| compound | symmetry | method | volume [Å³ per atom] | experimental value |
|---|---|---|---|---|
| ZnSrNF | R3̄m, No. 166 | r2SCAN | 14.5 | - |
| LaF3 | Pmmn | r2SCAN | 12.7 | LaF3 (P-3c1): volume = 13.74 Å³/atom (diffraction) |